{"compound": "Hg5ZnS2Te4", "space_group": "P3m1", "method": "SOGGA", "atomic volume [Å^3/atom]": 29.9}
{"compound": "C3S8", "space_group": "P-1", "system": "P = 1 GPa", "method": "r2SCAN+D3(BJ)", "atomic volume [Å^3/atom]": 19.2, "observed": "C3S8 (P-1) at ambient pressure: volume 20.98 Å³/atom (diffraction)"}
{"compound": "Ca2HgSn", "space_group": "Fm-3m", "method": "r2SCAN+SOC", "atomic volume [Å^3/atom]": 27.8}
{"compound": "zinc-blende GaN", "space_group": "F-43m", "method": "LDA", "atomic volume [Å^3/atom]": 11.5, "observed": "GaN (P63mc): volume 11.52 Å³/atom (diffraction)"}